{"compound": "Se₂S₇", "space_group": "No. 1", "method": "PBEsol+D3", "remark": "doubtful: it includes the strain energy of another functional's geometry", "enthalpy of formation [eV atom⁻¹]": -0.10}
{"compound": "AlN", "space_group": "Fm-3m", "system": "(001) surface, 14.2 Å film", "lab value": "AlN (P63mc): electron affinity = 1.9 eV", "method": "LDA", "electron affinity [eV]": 1.57}
{"compound": "palladium platinum sulfide PdPtS₂", "space_group": "No. 47", "method": "SCAN", "calculated maximum bandgap in the neighbourhood of the Fermi energy [eV]": 0.229, "calculated energy of the lowest unoccupied state relative to the highest occupied state [eV]": 0.229}
{"compound": "PdAuSn2", "space_group": "P-3m1", "system": "(11-20) surface, 4.2 Å film", "method": "PBE", "remark": "doubtful", "density of states N(E) averaged over approximately E_F ± 0.2 eV [states/eV per atom]": 0.386}
{"compound": "calcium palladium oxide CaPd₃O₄", "space_group": "No. 223", "method": "PBE", "density of states N(E) averaged over approximately E_F ± 0.4 eV [states/eV per atom]": 0.179}
{"compound": "indium arsenide", "system": "slab model of the (001) surface, thickness ≈ 14 Å, N substituted for the outermost As", "method": "PBEsol", "density of states N(E) averaged over approximately E_F ± 0.2 eV [states/eV per atom]": 0.683}
{"compound": "cubic potassium antimonide(110) surface", "space_group": "No. 225", "system": "slab thickness = 11.6 Å", "method": "LDA", "remark": "doubtful: the cells may differ in a second way, such as a distortion that only some of them made, so their differences needn't come from the stated change", "smallest interatomic separation [Å]": 3.361}
{"compound": "thortveitite (Sc2Si2O7)", "space_group": "C2/m", "lab value": "Young's modulus = 229 GPa (beta (type C), ceramic, 300 K, nanoindentation)", "method": "MACE-MPA-0 (machine-learned potential)", "shear modulus (VRH average) [GPa]": 71.46, "Hill Young's modulus E_H [GPa]": 186.1, "Poisson's ratio ν_H in the Hill approximation": 0.302, "longitudinal sound speed in the polycrystalline material [km s⁻¹]": 8.764, "transverse acoustic velocity v_T in polycrystalline form [km s⁻¹]": 4.666, "Debye temperature Θ_D from the average sound velocity [K]": 680.4}
{"compound": "intermetallic MnFe₂Co(110) surface", "space_group": "No. 99", "system": "slab thickness = 3.9 Å", "method": "r2SCAN", "calculated E_g [eV]": 0.00}
{"compound": "indium gallium nitride In₂Ga₃N₅", "space_group": "No. 160", "lab value": "In2Ga3N5 (alloy, P63mc): band gap = 2.05 eV (film, optical transmission)", "method": "RPBE", "calculated maximum bandgap in the neighbourhood of the Fermi energy [eV]": 0.265, "calculated energy of the lowest unoccupied state relative to the highest occupied state [eV]": 0.265}
{"compound": "rutile tin dioxide(001) surface", "space_group": "No. 136", "system": "slab thickness = 8.1 Å", "lab value": "SnO2 (P42/mnm): electron affinity = 5 eV", "method": "PBE", "electron affinity [eV]": 6.00}
{"compound": "omega-Zr", "space_group": "P6/mmm", "system": "neutral Zr vacancy (14-fold site), 36-atom cell, from the pure elements", "method": "EAM (force field)", "energy of formation [eV]": 1.83}
{"compound": "CsCl-type cesium bromide(110) surface", "system": "slab thickness = 15.0 Å", "lab value": "bulk CsBr (Pm-3m): band gap = 7.3 eV", "method": "HSE06@PBE", "calculated E_g [eV]": 5.07}
{"compound": "zinc blende gallium phosphide(110) surface", "space_group": "No. 216", "system": "slab thickness = 5.8 Å", "lab value": "bulk GaP (zincblende, F-43m): smallest direct gap = 2.78 eV (300 K, at zone centre)", "method": "HSE06@PBE", "calculated direct band gap [eV]": 1.608}
{"compound": "InGaSSe", "space_group": "No. 187", "system": "neutral Ga self-interstitial (Gaᵢ), 32 atoms per supercell, pure elements as reference", "method": "LDA", "remark": "doubtful: it includes the strain energy of another functional's geometry", "energy of formation [eV]": 0.96}
{"compound": "lead tin selenide PbSn₄Se₅", "space_group": "No. 139", "system": "(100)-oriented surface, slab thickness = 8.6 Å", "method": "r2SCAN", "valence band maximum below the vacuum level [eV]": 4.74}
{"compound": "CuPt-ordered GaAlAs₂(112̄0) surface", "space_group": "No. 160", "system": "slab thickness = 8.0 Å", "method": "BLYP", "electron affinity [eV]": 3.63}
{"compound": "zirconium titanate", "space_group": "No. 26", "lab value": "ZrTiO4 (alloy, Pbcn): band gap = 3.65 eV (diffuse reflectance at room temperature)", "method": "WC", "calculated E_g [eV]": 2.85}
{"compound": "intermetallic Ta₃Nb", "space_group": "No. 225", "system": "substitutional Ti on the Ta site (Ti_{Ta}) (next to 4 Nb and 4 Ta), 1 out of 24", "method": "PBEsol", "substitution energy [eV]": 0.15}
{"compound": "nickeline (nickel arsenide)", "system": "(101̄0)-oriented surface, slab thickness = 12.6 Å", "method": "PBE", "specific surface energy [J m-2]": 0.78}
{"compound": "lanthanum iridium silicide LaIrSi₃", "space_group": "No. 107", "system": "(100)-oriented surface, slab thickness = 6.4 Å", "method": "SevenNet-0 (machine-learned potential)", "specific surface energy [J m-2]": 1.06}
{"compound": "gallium aluminum oxide GaAlO₃", "space_group": "No. 161", "system": "(112̄0)-oriented surface, slab thickness = 4.9 Å", "method": "vdW-DF", "remark": "doubtful: it includes the strain energy of another functional's geometry", "specific surface energy [J m-2]": 1.65}
{"compound": "Al2InN3", "space_group": "Cmc21", "system": "neutral In vacancy, 48-atom cell", "method": "PBE", "mean outward displacement of first-shell atoms from the defect site [Å]": 0.191, "max. displacement of host atoms [Å]": 0.214}
{"compound": "barium calcium fluoride BaCaF₄", "space_group": "No. 166", "system": "(112̄0)-oriented surface, slab thickness = 8.4 Å", "method": "HSE06@PBE", "valence band maximum below the vacuum level [eV]": 8.28}